Within r2SCAN+D4, (H3O)Cl3·H2O (space group P21/m) is found to have a V/N of 14.5 A^3/atom.
Measurements on PtGa2 (Fm-3m) find a volume of 17.21 Å³/atom (diffraction). Within r²SCAN, fluorite-type PtGa2 (space group Fm-3m) is found to have a V/N of 17.4 A^3/atom.
Within r²SCAN, YbCuBi (space group P63mc) is found to have a V/N of 23.1 A^3/atom.
In the lab, MnCoGa2 (Fm-3m) shows a volume of 12.47 Å³/atom (diffraction). Within r²SCAN, Heusler MnCoGa2 is found to have a V/N of 12.9 A^3/atom.
Within r2SCAN+rVV10, PbS2O7 (space group C2/c) is found to have a V/N of 13.2 A^3/atom.
Tb2TiB6 (space group P6/mmm) was studied in PBE, where its V/N equals 10.9 A^3/atom.
Na2CrMnAs2 (space group Pccm) was studied in r²SCAN, where its V/N equals 20.1 A^3/atom.
LiCaN (space group Pnma) was studied in r²SCAN, where its V/N equals 14.1 A^3/atom.
Zr2TlN (space group P63/mmc) was studied in r²SCAN, where its V/N equals 17.7 A^3/atom.
In the lab, RbLiSO4 (P21/c) shows a volume of 15.01 Å³/atom (diffraction). RbLiSO4 (space group Pna21) was studied in PBE0, where its V/N equals 15.3 A^3/atom.
Within r²SCAN, Ni6Fe3Si3O16 (space group Pmm2) is found to have a V/N of 9.7 A^3/atom.
Hg5Ga2Br8 (space group P-1) was studied in r2SCAN+rVV10, where its V/N equals 30.0 A^3/atom.